Formula  Space group  System  experimental value  Method  Result
tetragonal InTe  I4/mcm  Se-on-Te substitution, doped at 1 in 16, biaxially strained by +1% in the (001) plane  -  PBEsol  lattice constant a 8.416 Å; lattice constant c 6.969 Å; mean distance from the doped site to its 2 nearest neighbours 2.635 Å; change in volume per atom -0.417 %
GaAs  -  -  a = 5.653 Å (cubic)  r²SCAN  lattice constant a 5.670 Å
orthorhombic WMo₂Si₆  C222  -  -  r²SCAN  lattice constant a 4.584 Å; lattice constant b 7.934 Å; lattice constant c 6.588 Å
orthorhombic SrHg₂Si₂  Imm2  Al-on-Si substitution (5-fold site), (001) biaxial strain ε∥ = -1.2% (ordered-cell indexing), 7.14% Al  -  PBE  lattice constant a 4.013 Å; lattice constant b 5.168 Å; lattice constant c 11.42 Å; mean distance from the doped site to its 5 nearest neighbours 2.637 Å; change in volume per atom 0.663 %
rhombohedral HfZr₄N₅  R-3m  O-on-N substitution (site 3 of 3), 6.67% O doping  -  PBE  lattice constant a 3.241 Å; lattice constant c 39.77 Å; mean distance from the doped site to its 6 nearest neighbours 2.379 Å; change in volume per atom 0.150 %
trigonal Hf₂TiC₃  P-3m1  -  -  PBEsol  lattice constant a 3.194 Å; lattice constant c 7.787 Å; density 10.64 g/cm³; mean distance to the nearest neighbour 2.243 Å; shortest distance between two atoms 2.207 Å
tetragonal LaCu₂Si₂  I4/mmm  -  a = 4.152, c = 9.932 Å (ThCr2Si2 type, powder, 300 K, X-ray diffraction)  PBE  lattice constant a 4.162 Å; lattice constant c 9.946 Å; density 6.210 g/cm³; mean distance to the nearest neighbour 2.587 Å; shortest distance between two atoms 2.437 Å
monoclinic TiMoN  C2/c  C-on-N substitution, substituted fraction x = 1/10  -  PBEsol  lattice constant a 5.927 Å; lattice constant b 8.118 Å; lattice constant c 4.141 Å; mean distance from the doped site to its 6 nearest neighbours 2.081 Å; change in volume per atom 0.790 %
tetragonal Zn₂Cd₃S₄Te  I-4m2  -  -  PBEsol  lattice constant a 4.068 Å; lattice constant c 28.97 Å
tetragonal Bi₂O₂Se  I4/mmm  -  a = 3.89 Å (body-centred tetragonal layered, X-ray diffraction)  PBEsol  lattice constant a 3.873 Å; lattice constant c 12.15 Å; density 9.634 g/cm³; mean distance to the nearest neighbour 2.503 Å; mean distance from Se to its 20 nearest neighbours 3.521 Å
orthorhombic LiMgVO₄  Cmcm  N-on-O substitution (4-fold site), substituted fraction x = 1/16  -  PBE  lattice constant a 5.722 Å; lattice constant b 8.688 Å; lattice constant c 6.297 Å; mean distance from the doped site to its nearest neighbour 1.809 Å; change in volume per atom 1.185 %
InGaS₂  -  Cd-on-Ga substitution in a sheet, substituted fraction x = 1/9  -  r²SCAN  lattice constant a 3.764 Å; height between the outermost atoms 4.916 Å; mean distance from the doped site to its 4 nearest neighbours 2.630 Å; change in area per atom 1.822 %
trigonal S  P3₂21  -  -  PBE  lattice constant a 5.146 Å; lattice constant c 4.407 Å
orthorhombic Li₄Cl₃Br  Cmmm  S-on-Cl substitution (site 2 of 2), substituted fraction x = 1/12  -  PBE  lattice constant a 7.300 Å; lattice constant b 10.51 Å; lattice constant c 3.763 Å; mean distance from the doped site to its 6 nearest neighbours 2.568 Å; change in volume per atom 0.290 %
hexagonal MoNbS₂Se₂  P-6m2  Cl-on-Se substitution, 12.5% Cl doping  -  PBE+D3(BJ)  lattice constant a 3.278 Å; lattice constant c 12.13 Å; mean distance from the doped site to its 3 nearest neighbours 2.457 Å; change in volume per atom -1.404 %
alpha-quartz SiO₂  -  -  a = 4.91, c = 5.394 Å (quartz)  PBEsol  lattice constant a 4.951 Å; lattice constant c 5.452 Å